Simulation summary

At the r2SCAN level, WV2C2 (#166) shows a lowest ω_opt(Γ) (< 0 if imaginary) of 159.7 cm⁻¹.

At the TPSS level, Na2LiRhH6 (P-3m1) shows a calculated bandgap energy of 3.3 eV.

At the PBEsol level, M'-type YTaO4 (biaxial ε∥ = -2%, (100) plane) shows an atomic volume of 12 Å3/atom. Experimentally, unstrained YTaO4 (P2/c) has a volume of 12.21 Å³/atom (diffraction).

According to LDA, ordered GaAs0.75Sb0.25 (#160) has a lowest ω_opt(Γ) (< 0 if imaginary) of 41.46 cm⁻¹.

According to PET-MAD-S 1.6 (machine-learned potential), CaAg3Ga2 (#65) has an atomic volume of 19 Å3/atom.

At the HSE06 level, CuAu-ordered CuInS2 (P-4m2) (-1% biaxial strain in the (001) plane) (remark: without LO-TO splitting) shows a top zone-centre optical mode of 312 cm⁻¹. In experiments on unstrained CuInS2 (I-42d), the highest zone-centre phonon is 328 cm⁻¹ (infrared spectroscopy).

At the MACE-MPA-0 (machine-learned potential) level, LiNb3O8 (C2/c) (remark: without LO-TO splitting) shows a top zone-centre optical mode of 838 cm⁻¹.

At the SevenNet-l3i5 (machine-learned potential) level, InAl4Sb2P3 (Cm) shows a B0 of 61 GPa.

At the SevenNet-0 (machine-learned potential) level, CdBe5S4Te2 (#156) shows a B0 of 62 GPa.

According to HSE06, Cs2NaAsF6 (#225) has a mass density of 4.427 g cm⁻³, a ⟨dNN⟩ of 2.321 Å, a unit-cell edge length a of 8.949 Å and an average distance from the Na site to its 6 nearest neighbors of 2.408 Å.

According to r2SCAN, Nb3VFe4Sb4 (#215) has an atomic volume of 17 Å3/atom.

According to LDA, GaAlBP3 (#156) (16 GPa) (remark: doubtful: the gap is so narrow that the bands may be crossed or inverted) has a calculated smallest valence-to-conduction band gap at the same k-point of 1.385 eV.

At the rVV10 level, NaCdI3 (#12) (remark: without LO-TO splitting) shows a top zone-centre optical mode of 159 cm⁻¹.

At the r2SCAN+SOC level, CaLuZn (#107) shows a ΔEf of -0.2 eV per atom.

At the r2SCAN level, GeSi3 (R3m) (remark: without LO-TO splitting) shows a top zone-centre optical mode of 502 cm⁻¹. Experiment gives Si0.75Ge0.25 (diamond-type random alloy, Fd-3m) a highest zone-centre phonon of 502 cm⁻¹ (film, 300 K, Raman scattering).

At the PET-MAD-S 1.6 (machine-learned potential) level, Ti3Mo3Ge2Si (#189) (+2% uniaxial strain parallel to [0001]) shows an atomic volume of 16 Å3/atom.

At the LDA level, ZrS3 (P21/m) (+2% uniaxial strain along [100]) (remark: without LO-TO splitting) shows a top zone-centre optical mode of 514 cm⁻¹. Experimentally, unstrained ZrS3 (P21/m) has a highest zone-centre phonon of 530 cm⁻¹ (298 K, Ag mode, Raman).

At the LDA level, Ca3GaO (#221) (biaxial ε∥ = +1.6%, (001) plane) (remark: doubtful: the k-mesh, or the interpolation on it, may be too coarse) shows a total energy per atom referenced to zero strain of 2.917 meV per atom and an average in-plane stress (tensile positive) of 1.442 GPa.

According to SevenNet-0+D3(BJ) (machine-learned potential), ordered SnS1.5Te0.5 (#164) (biaxial ε∥ = +0.5%, (0001) plane) has a lowest ω_opt(Γ) (< 0 if imaginary) of 47.46 cm⁻¹.

At the r2SCAN+SOC level, Sr2Lu2Cu2Se3S3 (#8) shows an average electron effective mass of 0.57 m₀.

According to HSE06, SrCaLa4C2Sn2 (#139) has a shear sound speed (polycrystalline) of 2.891 km s⁻¹ and an elastic Debye temperature θD of 311.9 K.

At the r2SCAN level, LaY2In3 (#123) shows a B0 of 58 GPa.

At the MACE-MPA-0 (machine-learned potential) level, Ti2PtNiSi2 (#31) shows a ΔEf of -0.9 eV per atom.

According to HSE06, Mg3Cd2O5 (C2/m) (on the lattice of Mg3Zn2O5) has a calculated smallest valence-to-conduction band gap at the same k-point of 4.115 eV.